At the r2SCAN level, tetragonal Hf2ZrTi2Os5Ir5Al5 in P4mm shows a V/N of 14.8 Å³ per atom. At the r2SCAN level, tetragonal CuZn2GaTe4 in I-42m shows a V/N of 27.9 Å³ per atom. According to r2SCAN, monoclinic Zr2TiN4 in P2/m has a V/N of 12.4 Å³ per atom. At the r2SCAN level, BeCdSn2P4 in I-4 shows a V/N of 22.6 Å³ per atom. According to r2SCAN+rVV10, K7Ga9S16 in P-1 has a V/N of 24.4 Å³ per atom. At the HSE06+D3 level, monoclinic Hg2InGa2AlS8 in C2 shows a V/N of 22.6 Å³ per atom. At the HSE06 level, karrooite (MgTi2O5) in Cmcm shows a V/N of 11.3 Å³ per atom. In experiments on it, the volume is 11.37 Å³/atom (diffraction). At the r2SCAN+rVV10 level, cubic NbInGa6Sb8 in F-43m shows a V/N of 29.8 Å³ per atom.